Formula; Symmetry; measured; Method; Result
rhombohedral Bi2MnTe4; R-3m; a = 4.328, c = 40.912 Å (single crystal, single-crystal X-ray diffraction); DFT-LDA; "cell parameter a 4.228 Å; lattice constant c 39.828 Å"
GdSi; Pnma; a = 7.973, b = 3.858, c = 5.753 Å (diffraction, on the paper's own axes); LAK; "cell parameter a 8.089 Å; b-axis lattice constant 3.882 Å; lattice constant c 5.805 Å"
orthorhombic Bi3CsSe5; Pnma; a = 22.74, b = 4.171, c = 12.472 Å (293 K, diffraction, on the paper's own axes); BEEF-vdW; "cell parameter a 23.330 Å; b-axis lattice constant 4.255 Å; lattice constant c 12.705 Å"
rock-salt NaF; Fm-3m; a = 4.629 Å (rock salt); r2SCAN+D3; cell parameter a 4.562 Å
monoclinic K2O5Si2; Cc; -; optB88-vdW; "cell parameter a 16.258 Å; b-axis lattice constant 11.302 Å; lattice constant c 9.930 Å; ∠(a, c) 115.67 degrees"
A15 SnV3; -; a = 4.94 Å (powder); SCAN; cell parameter a 4.920 Å
cubic Pt2Tm; Fd-3m; a = 7.556 Å (diffraction); r2SCAN0; cell parameter a 7.552 Å
cubic AlFe3; Fm-3m; a = 5.791 Å; MS2; cell parameter a 5.635 Å